## VPt$_{3}$ (P2$_{1}$/m, #11)
PBEsol results
volume: 14.4 Å³/atom
measured: VPt3 (Pm-3m): volume 14.49 Å³/atom (diffraction)

## Ta$_{2}$Ir$_{2}$AlSb (I-42d, #122)
HSE06 results
remark: doubtful: it includes the strain energy of another functional's geometry
E$_{form}$: -0.81 eV per atom

## LiAuC$_{2}$ (P-6m2, #187), Cd-for-Au substitution (CdAu), 1-in-12 replacement
PET-OMat-S (machine-learned potential) results
substitutional energy: 0.17 eV

## Ag$_{2}$HgSiS$_{2}$Se$_{2}$ (C2, #5), Te-for-Se substitution (TeSe), 1-in-8 replacement
HSE06 results
theoretical widest band gap in the vicinity of the Fermi level: 1.117 eV
theoretical highest occupied to lowest unoccupied eigenvalue gap: 1.117 eV

## Co7Ge3Si (P3m1), Ni substituting for Co (next to 6 Co, 2 Ge and 3 Si), 1 in 21
r²SCAN+rVV10 results
remark: doubtful: the cells may differ in a second way, such as a distortion that only some of them made, so their differences needn't come from the stated change
DOS within ~0.4 eV of E$_{F}$: 0.687 states/eV per atom
near-E$_{F}$ spin polarization: -35.03 %

## Hf$_{3}$CuC (Cmcm, #63), (110) surface, 9.5 Å thick
HSE12 results
E$_{vac}$ − E$_{F}$: 3.19 eV

## Rb2TeO4 (I4/mmm), N substituting for O (next to 2 Te), 1 in 20
PBEsol results
total spin magnetic moment of the cell: 1 μB
largest local spin magnetic moment μ$_{spin}$: 0.611 μB

## Sc4Cu3AgO8 (Imm2)
PBEsol results
E$_{form}$: -2.40 eV per atom

## CuCoNiO$_{4}$ (Imma, #74), neutral vacancy on the Co sublattice (VCo), 28-atom supercell, elemental reference states
r²SCAN+rVV10 results
remark: doubtful: it includes the strain energy of another functional's geometry
E$_{form}$: 4.64 eV

## ScIrRh$_{6}$ (Fm-3m, #225), Zr-for-Sc substitution (ZrSc), 1-in-4 replacement
r²SCAN+SOC results
DOS within ~0.4 eV of E$_{F}$: 0.884 states/eV per atom

## TiRuIrAl, slab model of the (110) surface, ~11 Å thick, outermost Al replaced by Ga
HISS results
theoretical band gap: 0.00 eV

## TlMo$_{2}$O$_{2}$Cl$_{7}$ (P-1, #2), neutral vacancy on the O sublattice (VO) (site 1 of 2), 24-atom supercell, elemental reference states
WC results
remark: doubtful: it includes the strain energy of another functional's geometry
E$_{form}$: 3.72 eV